Simulation summary

NiAs-type STi, uniaxial [0001] strain of +0.5% by DFT (PBE) => calculated band gap 0.00 eV
MgCdZnO3 in P3m1 by PBE+D3 => calculated band gap 1.12 eV
PtSiZr in Pnma, sheared by +3.6% between the [001] and [010] axes by r2SCAN meta-GGA => calculated band gap 0.00 eV
cubic CsSnI3 in Pm-3m, -2.4% biaxial strain in the (111) plane, other dimensions held by B3PW91 => calculated band gap 0.00 eV
ordered Mo0.5W0.5O3 in P4/mmm by HSE06@PBE => calculated band gap 1.77 eV
Au4CdK2S4 in Ibam by HSE06@PBE => calculated band gap 2.88 eV; vs expt.: Au4CdK2S4 (orthorhombic): band gap 2.79 eV
GaGe2ScTe5 in P3m1, -1% biaxial strain parallel to (0001) by DFT-LDA => calculated band gap 0.00 eV
h-MgO, initialized in the P63/mmc phase by GW (G0W0@PBE) => calculated band gap 5.84 eV; vs expt.: MgO (Fm-3m): band gap 7.8 eV
wurtzite GaN in P63mc, uniaxial [1-100] strain of +2% by DFT (PBEsol) => calculated band gap 1.46 eV; vs expt.: unstrained GaN (wurtzite, P63mc): band gap 3.44 eV (300 K)
BiInSnTe4, nanosheet by r2SCAN meta-GGA => calculated band gap 0.44 eV
PtSTe in P21/m by DFT-LDA => calculated band gap 0.00 eV
HfZrSe4 in Pc by DFT (PBE) => calculated band gap 0.70 eV